Calculated properties

B3LYP gives AuSe$_2$NbO$_7$ (Cmcm, #63) (using the AgSe$_2$NbO$_7$ cell parameters) a calculated E$_g$ (direct) of 2.232 eV.
r²SCAN gives Ti3VO8 (Cm) a total magnetic moment per atom of 0.1 μ_B/atom.
r²SCAN predicts that α-Sr$_2$VO$_4$ (-1.5% equibiaxial strain in (110)) has a unit-cell parameter a of 3.792 Å, a unit-cell edge length c of 12.54 Å, a ρ$_{calc}$ of 5.346 g/cc, a mean NN distance of 2.079 Å, a shortest V–neighbor distance in the first coordination shell of 1.896 Å and a maximum distance from V to its first-shell neighbors of 1.985 Å. When unstrained Sr2VO4 (I4/mmm) is measured, a = 3.837, c = 12.543 Å (powder, 280 K, high-resolution synchrotron XRD).
r²SCAN+rVV10 predicts that Sr3CuFe2O6 (P4/mmm) has an average DOS within approximately ±0.4 eV of the Fermi level of 0.155 states/eV per atom, a spin polarization near E$_F$ of -24.36 % and a highest spin magnetic moment among all atomic sites of 3.252 Bohr magnetons.
PBE+D3(BJ) gives CdCl2-type NiCl2 (R-3m) (at 3 GPa) a unit-cell parameter a of 3.399 Å, a unit-cell edge length c of 16.18 Å, a ρ$_{calc}$ of 3.990 g/cc, a mean NN distance of 2.359 Å, a shortest Cl–neighbor distance in the first coordination shell of 2.359 Å and a maximum distance from Cl to its first-shell neighbors of 2.359 Å. Experimentally, NiCl2 (R-3m) at ambient pressure has a = 3.465, c = 17.304 Å (single crystal, single-crystal X-ray diffraction) and a density of 3.55 g/cm³.
MACE-MPA-0 (machine-learned potential) gives HfZrGeSiS$_8$ (I$\bar{4}$, #82) a bulk modulus K of 92 GPa.
r²SCAN predicts that TiCu (P$\bar{6}$m2, #187) has an average DOS within approximately ±0.2 eV of the Fermi level of 1.099 states/eV per atom and a mean Fermi velocity ⟨v$_F$⟩ of 2.897 10⁵ m/s.
PBEsol gives tetrataenite (NiFe) (initial space group P4/mmm) a ΔE$_f$ of -0.1 eV atom⁻¹.
mBJ gives ScAl5N6 (C2/m) (-1% uniaxial strain along [010]) a calculated bandgap energy of 3.6 eV.
PBE gives KSrFe$_4$As$_4$ (C2/m, #12) (under uniaxial strain of +1% in the [001] direction, other dimensions fixed) a calculated bandgap energy of 0.0 eV.
PBE predicts that ZrHfO4 (P2/c) (on the lattice of ZrTiO4) has an electron band mass of 0.65 mₑ.
SevenNet-0+D3(BJ) (machine-learned potential) gives GaAlN$_2$ (R3m, #160) a V/N of 11 Å³ per atom.
PBE predicts that CdZrO$_3$ (R3c, #161) (-3% uniaxial deformation along [1$\bar{1}$00]) has a directionally averaged hole effective mass (harmonic mean) of 2.256 mₑ.
SevenNet-0 (machine-learned potential) gives Sc$_2$InAlN$_4$ (P4/mmm, #123) a V/N of 11 Å³ per atom.
PBE predicts that CdS (P3m1) has a directionally averaged hole effective mass (harmonic mean) of 0.302 mₑ. Measurements on CdS (phase not stated) find a hole mass of 0.8 m_e (weighted average).
rigid-ion Morse (force field) predicts that BaSr2Sn3O9 (P4/mmm) (+2.4% uniaxial strain along [110], other dimensions held) has a strain energy of 6.492 meV per atom and a uniaxial tensile stress (negative in compression) of 6.191 GPa.